Simulation summary

| Compound | Symmetry | Case | Functional | Result | measured |
|---|---|---|---|---|---|
| B$_{4}$P$_{3}$As | I$\bar{4}$2m, No. 121 | ε_[001] = -2%, uniaxial | EV93 | calculated minimum direct band gap 1.158 eV | - |
| CO2 | P42/mnm | at 2 GPa | DD-r²SCANH | calculated minimum direct band gap 12.30 eV | - |
| KNiO$_{6}$I | P312, No. 149 | - | LDA+U | calculated minimum direct band gap 1.762 eV | - |
| rhombohedral BiFeO3 | R3c | +5.4% shear strain between [1-100] and [11-20] | r²SCAN0 | calculated minimum direct band gap 4.769 eV; maximum spin magnetic moment on a single atom 4.152 μ_B | BiFeO3 (R3c): ordered moment 3.9 μB (for Fe, give or take 0.2, including the spin that spreads onto neighbouring oxygen, at 5 K, by inelastic neutron scattering, on a single crystal) |
| CS$_{14}$ | R$\bar{3}$m, No. 166 | P = 3 GPa | rVV10 | calculated minimum direct band gap 2.174 eV | - |
| Sb$_{4}$SSe$_{3}$Te$_{2}$ | R3m, No. 160 | - | HSE06+D3(BJ) | calculated minimum direct band gap 0.650 eV | - |
| C$_{18}$H$_{12}$IN$_{3}$O$_{3}$ | P$\bar{1}$, No. 2 | - | DD-PBE0+SOC | calculated minimum direct band gap 4.136 eV | - |
| 4H-germanium carbide | - | - | RS-DDH | calculated minimum direct band gap 4.151 eV | - |
| C$_{13}$H$_{10}$P$_{4}$O$_{5}$ | C2, No. 5 | - | HSE06+D3(BJ) | calculated minimum direct band gap 3.064 eV | - |
| C$_{4}$H$_{4}$GaI$_{3}$N$_{2}$ | P$\bar{1}$, No. 2 | -2.4% isotropic strain within the (010) plane | r²SCAN+D3(BJ) | calculated minimum direct band gap 2.485 eV | - |
| Bi$_{2}$TeO$_{6}$ | Cmce, No. 64 | - | N12-SX | calculated minimum direct band gap 2.978 eV; median energy of optical excitations 8.476 eV | - |
| C$_{7}$H$_{4}$Br$_{2}$O | P2$_{1}$/m, No. 11 | +3% isotropic strain within the (010) plane | HSE06+D3 | calculated minimum direct band gap 3.162 eV; E$_{strain}$ 1.417 meV atom⁻¹; mean biaxial stress (tension positive) 0.576 GPa | - |
| orthorhombic CsPbBr3 | Pnma | - | DFT (PBEsol) | calculated minimum direct band gap 2.853 eV | - |
| C3H9IGe | P21/m | - | HSE06+D3(BJ) | calculated minimum direct band gap 5.154 eV | - |
| In$_{3}$Ga$_{2}$P$_{5}$ | I$\bar{4}$m2, No. 119 | - | rMGGAC | calculated minimum direct band gap 1.946 eV | - |
| MgAl$_{2}$Te$_{4}$ | I422, No. 97 | P = 4 GPa | HSEsol | calculated minimum direct band gap 0.426 eV | - |